First-principles data

r2SCAN+U run on MoY3O7 (C222_1, #20) finished: electron band mass = 1.20 m0
r2SCAN+rVV10 run on CdBeTe2 (Cm) finished: electron band mass = 0.32 m0
r2SCAN meta-GGA run on NpRb3Ge2O8 (C2/m, #12) finished: electron band mass = 18.00 m0
r2SCAN meta-GGA run on strontium titanium oxide (SrTiO3) (R-3, #148) finished: electron band mass = 6.10 m0; vs lab value: SrTiO3 (Pm-3m): electron mass 1.8 mₑ (roughly, a density-of-states mass, at light doping, below 9 K, from the electronic specific heat, on Nb-doped single crystals)
r2SCAN meta-GGA run on PdSrF6 (R-3, #148) finished: electron band mass = 5.90 m0
r2SCAN meta-GGA run on MgB2S4O16 (C2/c, #15) finished: electron band mass = 0.64 m0
r2SCAN+U run on Mn3Na2Cl8 (C2/m, #12) finished: electron band mass = 5.60 m0
r2SCAN meta-GGA run on Hg2Na2PoO6 (C2/m, #12) finished: electron band mass = 0.87 m0
r2SCAN+U run on TaSnTi2O8 (Cmmm, #65) finished: electron band mass = 26.00 m0
r2SCAN+rVV10 run on AmLi2Br6 (P-31m, #162) finished: electron band mass = 6.00 m0
r2SCAN+U run on RbNiSbF6 (P3) finished: electron band mass = 7.80 m0
r2SCAN+rVV10 run on SnZnSbP (I2_12_12_1, #24) finished: electron band mass = 0.07 m0
r2SCAN+rVV10 run on ErSmRb2S4 (P2/m, #10) finished: electron band mass = 0.56 m0
HSE06 + spin-orbit coupling run on SnHgCu2Se2S2 (C2, #5) finished: electron band mass = 0.09 m0
r2SCAN meta-GGA run on Sr17Ge6N14 (P-1, #2) finished: electron band mass = 0.22 m0
r2SCAN meta-GGA run on TaHfN3 (Pnma, #62) finished: electron band mass = 0.89 m0
r2SCAN meta-GGA run on palladium diphosphide (PdP2) (Pa-3, #205) finished: electron band mass = 0.16 m0
r2SCAN+U run on NpInFeO6 (P4_2nm, #102) finished: electron band mass = 2.70 m0
r2SCAN+rVV10 run on InCl2F (Immm, #71) finished: electron band mass = 0.43 m0
r2SCAN meta-GGA run on AgNa2KO2 (Pnnm, #58) finished: electron band mass = 1.00 m0
r2SCAN+rVV10 run on SnRb2Br5Cl (I4mm, #107) finished: electron band mass = 0.37 m0
r2SCAN+rVV10 run on C17H17NO3 (P2_1/m, #11) finished: electron band mass = 9.60 m0
r2SCAN+U run on Na-ordered P2-NaCo2O4 (Pmmn) finished: electron band mass = 2.50 m0
r2SCAN+rVV10 run on PuAc2Rb3Te6 (C2/m, #12) finished: electron band mass = 20.00 m0